| formula | space group | system | theory | remark | result | measured |
|---|---|---|---|---|---|---|
| WMoS2Se2 | P-6m2 | -3% biaxial strain in the (0001) plane | PBE+D3(BJ) | - | lattice constant a 3.115 Å; lattice constant c 12.59 Å; density 7.877 g/cm³; mean distance to the nearest neighbour 2.450 Å; shortest distance from Se to its first shell of neighbours 2.501 Å; longest distance from Se to its first shell of neighbours 2.501 Å | - |
| Ru2Co2PdNi3 | Pmm2 | - | PW91 | doubtful: it includes the strain energy of another functional's geometry | formation energy 0.20 eV/atom | - |
| blue gold (AuIn2) | - | - | GGA-PBEsol | - | elastic constant C44 24.99 GPa | - |
| ordered Mg0.5Zn0.5Ga2O4 | F-43m | - | r²SCAN | doubtful: it includes the strain energy of another functional's geometry | formation energy -2.23 eV/atom | - |
| BeMn2S2Se | P3m1 | using the BeZn2S2Se cell parameters | r²SCAN | - | density of states within about 0.2 eV of the Fermi level 0.086 states/eV per atom; spin polarisation near the Fermi level -21.23 %; largest spin moment on one atom 4.381 μB | - |
| hexagonal ZnSe | - | (0001) biaxial strain, ε = +1.5% | GGA-PBE | - | mean electron effective mass 0.09 m_e | unstrained ZnSe (zincblende, F-43m): electron mass = 0.14 m_e (300 K) |
| MgCdZnTe3 | P3m1 | - | GGA-PBEsol | - | hole mass (harmonic mean over directions) 0.230 m_e; shear modulus (Hill average) 15.13 GPa; Young's modulus (Hill average) 40.50 GPa; elastic constant C11 65.33 GPa; elastic constant C12 30.92 GPa | - |
| ordered WSe1.5Te0.5 | Pmn2_1 | - | HSE06@PBE | - | calculated smallest direct gap 1.276 eV | - |
| TiSnS4 | - | sheet | LDA | - | density of states within about 0.2 eV of the Fermi level 0.160 states/eV per atom | - |
| Ga3Al4P4As3 | R3m | - | GFN1-xTB (tight binding) | - | shear modulus (Hill average) 34.67 GPa; Young's modulus (Hill average) 88.54 GPa; elastic constant C11 120.7 GPa; elastic constant C12 43.55 GPa; elastic constant C13 35.02 GPa; elastic constant C33 126.7 GPa | - |
| PdPtGeSi | Pm | +1% biaxial strain in the (001) plane | GGA-PBEsol | - | volume 15.6 Å³/atom | - |
| Zr2VN3 | P-3m1 | using the Zr2NbN3 cell parameters | MS2 | - | net magnetic moment 0.34 μB/atom | - |
| BiSbSe3 | R3m | uniaxial strain ε = -0.5% along [11-20] | PBE+D3(BJ) | - | lattice constant a 4.084 Å; lattice constant c 28.29 Å; density 6.944 g/cm³; mean distance to the nearest neighbour 2.862 Å; shortest distance from Se to its first shell of neighbours 2.807 Å; longest distance from Se to its first shell of neighbours 3.057 Å | - |
| WO3 | Pm-3m | uniaxial strain ε = -1% along [110] | MACE-MPA-0 (machine-learned potential) | - | volume 14.3 Å³/atom | unstrained WO3 (P21/c): volume = 13.22 Å³/atom (diffraction) |
| PtVGeSi | Pm | (001) biaxial strain, ε = +1.5% | GGA-PBEsol | - | longest distance from Pt to its first shell of neighbours 3.310 Å; strain normal to the (001) plane -1.384 % | - |
| beta-Sn | - | - | PBE+D2 | - | density of states within about 0.2 eV of the Fermi level 0.468 states/eV per atom; mean Fermi velocity 12.60 10⁵ m/s | - |
| TaNbO5 | Pmn2_1 | - | GGA-PBE | - | formation energy -2.75 eV/atom | - |
| Ru3NiCuAl3 | Amm2 | (001) biaxial strain, ε = -0.5% | GGA-PBE | - | lattice constant a 3.000 Å; lattice constant b 8.320 Å; lattice constant c 8.339 Å; density 8.079 g/cm³; mean distance to the nearest neighbour 2.546 Å; shortest distance from Ru to its first shell of neighbours 2.558 Å | - |
| CsCrS2 | R-3m | - | MACE-MPA-0 (machine-learned potential) | without LO-TO splitting | highest zone-center phonon frequency 297 cm-1 | - |
| Sr2ZrSnO6 | Fm-3m | - | GGA-PBE | doubtful: it includes the strain energy of another functional's geometry | formation energy -2.67 eV/atom | - |
| Hf4SO7 | P1 | uniaxial strain ε = -1% along [010] | LDA | doubtful | hole mass (harmonic mean over directions) 1.721 m_e | - |
| monoclinic Cu2GeS3 | Cc | +1% biaxial strain in the (001) plane | GLLB-SC | - | calculated band gap 0.83 eV | unstrained Cu2GeS3 (Cc): band gap = 1.59 eV (exciton photoluminescence) |
| MgZn2O3 | F222 | - | AM05 | - | volume 12.0 Å³/atom | - |
| AgSe3 | P4/mmm | - | PBE+D4 | - | density of states within about 0.2 eV of the Fermi level 0.434 states/eV per atom; mean Fermi velocity 10.80 10⁵ m/s | - |